According to r2SCAN+U shifted to the HSE06 gap, BaCo3V2O8(OH)2 (space group R-3m) has a n$_{⊥c}$ (λ = 589 nm) of 2.07 and a refractive index n$_{c}$ at 589 nm of 2.11. According to r2SCAN shifted to the HSE06 gap, Na$_{4}$Bi$_{3}$InS$_{8}$ (space group R$\bar{3}$m) has a n$_{⊥c}$ (λ = 589 nm) of 3.14 and a refractive index n$_{c}$ at 589 nm of 2.83. According to r2SCAN shifted to the HSE06 gap, Cu$_{2}$CdSiSe$_{3}$S (space group Cm) has a refractive index at 589 nm for light polarized at 8° to a of 2.89, a refractive index along the b axis at 589 nm of 2.94 and a refractive index at 589 nm nearly normal to the ab plane of 3.00. At the r2SCAN+rVV10 shifted to the HSE06 gap level, CdPb2O2At2 (space group C2/m) shows a refractive index at 589 nm at 43° to the c axis of 2.63, a refractive index along the b axis at 589 nm of 2.77 and a refractive index at 589 nm for light polarized at 11° to a of 2.90. According to r2SCAN+rVV10 shifted to the HSE06 gap, CuC4N2H4Cl2 (space group C2/m) has a refractive index at 589 nm at 4° to the c axis of 1.79, a refractive index along the b axis at 589 nm of 2.02 and a refractive index (589 nm, nearly ⊥ bc plane) of 2.04. According to r2SCAN+U shifted to the HSE06 gap, Ag2CuFeF7 (space group C2/c) has a refractive index at 589 nm at 14° to the c axis of 1.68, a refractive index at 589 nm for light polarized at 20° to a of 1.74 and a refractive index along the b axis at 589 nm of 1.81. At the r2SCAN shifted to the HSE06 gap level, K2Ca(CO3)2 (space group R-3m) shows a n$_{⊥c}$ (λ = 589 nm) of 1.64 and a refractive index n$_{c}$ at 589 nm of 1.49. Experiment gives K2Ca(CO3)2 (R-3m) a refractive index of 1.605 (at 589 nm, in the basal plane) and a refractive index of 1.453 (at 589 nm, along c). According to r2SCAN+rVV10 shifted to the HSE06 gap, K2CaPaS4 (space group P2/m) has a refractive index at 589 nm at 34° to the c axis of 2.08, a refractive index along the b axis at 589 nm of 2.19 and a refractive index at 589 nm for light polarized at 16° to a of 2.25. According to r2SCAN+U shifted to the HSE06 gap, Sr2MnTaO6 (space group P21/c) has a refractive index at 589 nm nearly normal to the ab plane of 2.03, an index of refraction at 6° to the b-axis for a wavelength of 589 nm of 2.18 and a refractive index at 589 nm for light polarized at 8° to a of 2.18. According to r2SCAN shifted to the HSE06 gap + spin-orbit coupling, W2MoTe6 (space group P-6m2) has a n$_{⊥c}$ (λ = 589 nm) of 4.70 and a refractive index n$_{c}$ at 589 nm of 3.71. At the r2SCAN+U shifted to the HSE06 gap level, Sr$_{3}$Co$_{2}$O$_{6}$ (space group C2/c) shows a refractive index along the b axis at 589 nm of 2.11, a refractive index at 589 nm at 33° to the c axis of 2.12 and a refractive index at 589 nm for light polarized at 38° to a of 2.41. At the r2SCAN shifted to the HSE06 gap level, CsKCrO$_{4}$ (space group P2$_{1}$/m) shows a refractive index at 589 nm nearly normal to the ab plane of 1.85, a refractive index at 589 nm for light polarized at 3° to a of 1.87 and a refractive index along the b axis at 589 nm of 1.87.